Formula	Space group	System	observed	Theory	Remark	Result
Ba1 O9 Ru3 Sr2	P4/mmm	-1% uniaxial strain along [100]	-	DFT-PBE	-	magnetic moment per atom 0.4 μB per atom
monoclinic Cu6Sn5	-	-	volume 17.78 Å³/atom (diffraction)	MACE-MPA-0 (machine-learned potential)	-	V/N 18 Å^3/atom
Cd1 I4 Pb1	P3m1	-	-	DFT (LDA)	without LO-TO splitting	top zone-centre optical mode 143 cm-1
h-magnesium monoxide	-	-	MgO (Fm-3m): volume 9.35 Å³/atom (300 K, diffraction)	DFT (LDA)	-	V/N 11 Å^3/atom
CuAu-ordered GaAlAs2	P-4m2	-	-	DFT-PBEsol	-	V/N 23 Å^3/atom
Fe7 In16 Zr6	I4/mmm	-	-	DFT-PBE	-	ΔEf 0.0 eV per atom
Hf2 S3 Se3 Ti1	Cm	+1.5% biaxial strain in the (001) plane, other dimensions held	-	DFT-HSE06	-	calculated bandgap energy 1.0 eV
Al1 Ga2 O6 Sc1	R3	-	-	DFT-PBE	doubtful	direction-averaged hole mass mh (harmonic mean) 1.991 m0
Mn3 Ni2 Pt1 Sb3	P3m1	-	-	DFT-PBE	doubtful: it includes the strain energy of another functional's geometry	ΔEf -0.2 eV per atom
Se8 Ta1 Ti1 Zr2	C2/m	-	-	RPBE	doubtful: the average over energy may be far from the value at the Fermi level itself, and can even change the other way	electronic density of states near the Fermi level (within about 0.4 eV) 0.347 states/eV per atom
Ge1 N8 Si2 Sn3	Pm	+0.5% biaxial strain in the (100) plane	-	revPBE+D3(BJ)	-	calculated Eg (direct) 1.151 eV
Mo1 Re1 S8 W2	P3m1	+4.5% shear strain between [1-100] and [0001]	-	DFT (LDA)	-	electronic density of states near the Fermi level (within about 0.4 eV) 0.295 states/eV per atom
As2 B4 N1 P1	R3m	-	-	PET-OMat-S (machine-learned potential)	-	elastic stiffness constant C11 75.78 GPa; elastic stiffness constant C12 311.0 GPa; elastic stiffness constant C13 50.81 GPa; elastic stiffness constant C33 401.3 GPa; elastic stiffness constant C44 78.24 GPa
Ca2 Fe6 P5	I4/mmm	-	-	DFT-PBE	-	ΔEf -0.7 eV per atom
Be1 O2 Zn1	I-42d	-	-	DFT-PBE	without LO-TO splitting	top zone-centre optical mode 688 cm-1
Co2 Fe1 Ga1	Cmmm	+2% biaxial strain in the (001) plane	unstrained Co2 Fe1 Ga1 (Heusler): saturation moment per atom 1.26 μB	DFT-PBEsol	-	magnetic moment per atom 1.3 μB per atom